{"compound": "MgCo2O3", "space_group": "P3m1", "method": "r2SCANh", "remark": "not the ground state", "highest spin moment of any atom [μB]": 2.669}
{"compound": "K2FeSn2O6", "space_group": "C2221", "method": "PBE+U", "highest spin moment of any atom [μB]": 3.720}
{"compound": "K2NiO2", "space_group": "I4/mmm", "method": "DFT-PBE", "highest spin moment of any atom [μB]": 1.146}
{"compound": "MnWO4", "space_group": "P2/c", "system": "spins alternating (001) planes", "method": "PBE+U", "highest spin moment of any atom [μB]": 4.626, "ΔE vs. FM start [meV per Mn atom]": -8.76, "experiment": "MnWO4 (P2/c): ordered moment = 4.42 μB (for Mn)"}
{"compound": "KNaFeF4", "space_group": "I4mm", "system": "+2% [001] uniaxial strain", "method": "DFT-PBEsol", "highest spin moment of any atom [μB]": 3.252, "strain-induced change in total energy [meV atom⁻¹]": 1.276, "σ (uniaxial, tension positive) [GPa]": 1.336}
{"compound": "CaFe3V4O12", "space_group": "C2/m", "method": "PBE+U", "highest spin moment of any atom [μB]": 3.730}
{"compound": "AgCrTe2", "space_group": "R3m", "method": "r2SCAN+rVV10", "highest spin moment of any atom [μB]": 3.178}
{"compound": "Ca2CoAs2O8", "space_group": "C2/m", "method": "PBE+U", "highest spin moment of any atom [μB]": 2.720}
{"compound": "cubic quadruple perovskite Mn7PbO12", "method": "DFT (r2SCAN)", "highest spin moment of any atom [μB]": 3.880, "experiment": "Mn7PbO12 (R-3): ordered moment = 3.64 μB (for Mn, the largest of three sites' main Fourier components, at 1.5 K, by neutron diffraction, on a powder)"}
{"compound": "rhombohedral BiFeO3", "space_group": "R3c", "system": "at 2.5 GPa", "method": "DFT (r2SCAN)", "highest spin moment of any atom [μB]": 3.736, "experiment": "BiFeO3 (rhombohedrally distorted perovskite, R3c) at ambient pressure: ordered moment = 4.11 μB (single crystal, for Fe)"}
{"compound": "Mg2VO4", "space_group": "I41/amd", "method": "DFT (r2SCAN)", "highest spin moment of any atom [μB]": 0.970}
{"compound": "Sr2VSnS6", "space_group": "P-3m1", "system": "6 GPa", "method": "LAK", "highest spin moment of any atom [μB]": 1.062}
{"compound": "LiLa2FeO6", "space_group": "R-3", "system": "(0001)-plane biaxial strain: -2.4%", "method": "hybrid DFT (HSE06)", "highest spin moment of any atom [μB]": 2.553}
{"compound": "spinel MgV2O4", "space_group": "Fd-3m", "method": "DFT (LDA)", "remark": "not the ground state", "highest spin moment of any atom [μB]": 1.582, "experiment": "ordered moment = 0.47 μB (for V, the component along c, at a low temperature, by neutron diffraction, on a single crystal)"}
{"compound": "Cs3Ni2ZnF9", "space_group": "P63/mmc", "method": "PBE+U", "highest spin moment of any atom [μB]": 1.830}
{"compound": "TiVO3", "space_group": "R-3", "system": "(0001)-plane biaxial strain: +2%", "method": "rSCAN", "remark": "not the ground state", "highest spin moment of any atom [μB]": 2.118}